compound & space group & system & functional & average volume per atom [Å³/atom] & measured \\
\hline
KRb3Pd2H4 & Amm2 & [010] axis strained uniaxially by -2.4% & HSE06 & 23.3 & - \\
chalcopyrite CuGaSe2 & I-42d & +0.5% (100) biaxial strain & PET-OMat-S (machine-learned potential) & 22.7 & unstrained CuGaSe2 (I-42d): volume 21.76 Å³/atom (293 K, diffraction) \\
La2Pt3Si & Pmm2 & - & AM05 & 21.6 & - \\
Hg4SnPb3S4 & P3m1 & - & rev-vdW-DF2 & 29.3 & - \\
YHTeSe & Pm & - & HSE06+D3 & 27.6 & - \\
Ta3HfV2C6 & P4mm & - & HSE06 & 10.6 & - \\
NiIn2 & Fm-3m & - & MACE-MPA-0 (machine-learned potential) & 20.3 & - \\
ScAg5 & P4/mmm & - & MACE-MPA-0 (machine-learned potential) & 18.8 & - \\
Sc3RuAg2 & P4/mmm & [001] axis strained uniaxially by +2% & r2SCAN & 18.8 & - \\
InAl3P3Sb & R3m & - & HISS & 23.5 & - \\
SrEuPt2Ge6 & Amm2 & - & MS-PBEl & 20.3 & - \\
LuB2C2 & I4/mcm & - & r2SCAN & 9.7 & LuB2C2 (P4/mbm): volume 9.76 Å³/atom (diffraction) \\
Nb10CoRh & C2/m & +1.5% (100) biaxial strain & PBEsol & 16.7 & - \\
CsRbK2ZnSb2 & R3m & - & PET-OMat-S (machine-learned potential) & 48.4 & - \\
Ni3AgAu2In6 & R-3 & - & HSE12 & 19.8 & - \\
Ca3HfZr2Bi6 & C2/m & - & PBEsol & 28.8 & - \\